trigonal Si2 Sn1 in P3m1, #156, +1.2% biaxial strain in the (0001) plane by N12 → elastic strain energy 3.409 meV per atom, mean in-plane stress (negative in compression) 1.918 GPa
rhombohedral Al1 I6 In2 Rb1 in R3, #146 by PET-MAD-S 1.6 (machine-learned potential) → average volume per atom 44.2 Å³ per atom
monoclinic As4 Ga1 In3 in P2/m, #10 by hybrid DFT (HSE06) → electronic density of states near the Fermi level (within about 0.2 eV) 0.272 states/eV per atom
rhombohedral lithium hexachlorozirconate in R-3, #148 by DFT (LDA) (remark: doubtful) → electron effective mass m* 2.68 m_e
rhombohedral Ga2 La1 N5 Sc2 in R-3m, #166, on the lattice of YSc2Ga2N5 by hybrid DFT (HSE06) → theoretical E<sub>g</sub>^dir 1.474 eV
orthorhombic Ag1 Cu1 V3 in Cmcm, #63 by PET-OMat-S (machine-learned potential) → modulus of rigidity (Hill average) 41.66 GPa, E<sub>VRH</sub> 114.2 GPa, highest Γ-point phonon frequency of the simulation cell 295.6 cm⁻¹, formation energy referenced to the I4/mmm phases of V<sub>3</sub>Ag<sub>2</sub> and V<sub>3</sub>Cu<sub>2</sub> 47.05 meV per atom, Poisson's ratio (Voigt–Reuss–Hill average) 0.370, longitudinal wave velocity of the polycrystalline aggregate 5.144 km s⁻¹
rhombohedral Au1 Ni1 Sr1 Zn1 in R3m, #160 by BEEF-vdW → electronic density of states near the Fermi level (within about 0.2 eV) 0.560 states/eV per atom, Fermi-surface average of v<sub>F</sub> 4.549 10⁵ m/s
cubic Ba1 Ni2 O6 Sr1 in Fm-3m, #225 by DFT (PBEsol) (remark: doubtful) → net magnetic moment μ 0.21 Bohr magnetons per atom
orthorhombic Cu1 Hf1 S4 Y1 in Imma, #74 by PBE0+SOC → theoretical E<sub>g</sub>^dir 1.653 eV
orthorhombic Fe1 O3 Sr2 in Immm, #71 by optB86b-vdW (remark: doubtful: it includes the strain energy of another functional's geometry) → formation enthalpy -2.45 eV per atom
Mn2NiPt9 in P-3m1, +1.6% biaxial strain in the (0001) plane by v2-sregTM → net magnetic moment μ 0.82 Bohr magnetons per atom
rhombohedral At1 K1 O3 in R3c, #161 by TASK → harmonic mean of the directional hole effective masses 0.383 m_e
rhombohedral C1 N1 Nb1 Zr1 in R3m, #160 by MS1 → formation enthalpy -1.09 eV per atom
triclinic Ag1 In2 Na1 Se3 Te1 in P1, #1 by DFT (r2SCAN) → electron effective mass m* 0.14 m_e
orthorhombic O6 Pb2 Sc1 Ta1 in Amm2, #38 by AM05 → formation enthalpy -2.43 eV per atom
tetragonal Ag1 Cu2 Zn3 in P4/mmm, #123 by DFT (r2SCAN) → average volume per atom 13.5 Å³ per atom
orthorhombic tantalum disilicide in Fddd, #70 by SevenNet-0 (machine-learned potential) (remark: without LO-TO splitting) → highest phonon wavenumber at q = 0 (without LO–TO splitting) 329 cm⁻¹
tetragonal Be1 Mg3 Se4 in I-42m, #121, on the lattice of BeMg3S4 by DFT (PBEsol) (remark: without LO-TO splitting) → highest phonon wavenumber at q = 0 (without LO–TO splitting) 573 cm⁻¹
orthorhombic Nb1 Si1 Ta1 in Fmmm, #69 by r2SCAN+SOC → formation enthalpy -0.63 eV per atom
tetragonal Ge1 Pb1 Sn8 in P4/m, #83 by DFT (r2SCAN) → formation enthalpy 0.25 eV per atom
orthorhombic B2 Ni1 Pr1 in Amm2, #38, on the lattice of PrNiC2 by LDA+U+SOC → electronic density of states near the Fermi level (within about 0.2 eV) 0.866 states/eV per atom, maximum spin magnetic moment on a single atom 1.797 μB, maximum absolute site-resolved orbital moment m<sub>orb</sub> 2.734 μB
monoclinic Al1 Ga1 N4 Sc2 in P2/m, #10, -1% uniaxial strain along [100] by evGW@r2SCAN → theoretical E<sub>g</sub>^dir 2.673 eV
bronze-phase titanium(IV) oxide, +1.5% uniaxial strain along [001], other dimensions held by HISS → theoretical E<sub>g</sub>^dir 5.325 eV [lab value: unstrained TiO2 (anatase, I41/amd): smallest direct gap 3.98 eV (experiment quoted from earlier work)]
ZnTe in R3m by DFT (PBEsol) → theoretical energy gap 1.26 eV [lab value: ZnTe (F-43m): band gap 2.26 eV (298 K)]